DFT results

Q: What does PET-OMat-S (machine-learned potential) give for tetragonal Fe7Sn (#139) (-1% [001] uniaxial strain)?
A: The cell volume per atom is 12.6 Å^3/atom.

Task: estimate the PBEsol result for MoZrTi2O8 (P422).
Answer: cell volume per atom 10.0 Å^3/atom

Q: What does PBEsol give for monoclinic CoPdPt6Ge4 (#6)?
A: The cell volume per atom is 14.7 Å^3/atom.

Task: estimate the r2SCAN result for monoclinic Ru5Rh (#12) ((001) plane strained biaxially by +2.4%).
Answer: cell volume per atom 13.9 Å^3/atom

Task: estimate the r2SCAN result for monoclinic In4N3P (#8) ((001) plane strained biaxially by +1.6%).
Answer: cell volume per atom 18.2 Å^3/atom

Q: What does PBEsol give for Li3AsSSe3 (Cm)?
A: The cell volume per atom is 22.4 Å^3/atom.

Task: estimate the HSE06+D3 result for C6H10F6N2Si (P2/c) (at 2 GPa).
Answer: cell volume per atom 8.6 Å^3/atom
Experimentally, C6H10F6N2Si (P2/c) at ambient pressure has a volume of 9.40 Å³/atom (100 K, diffraction).

Q: What does r2SCAN give for orthorhombic Zn6SSe2Te3 (#38)?
A: The cell volume per atom is 25.0 Å^3/atom.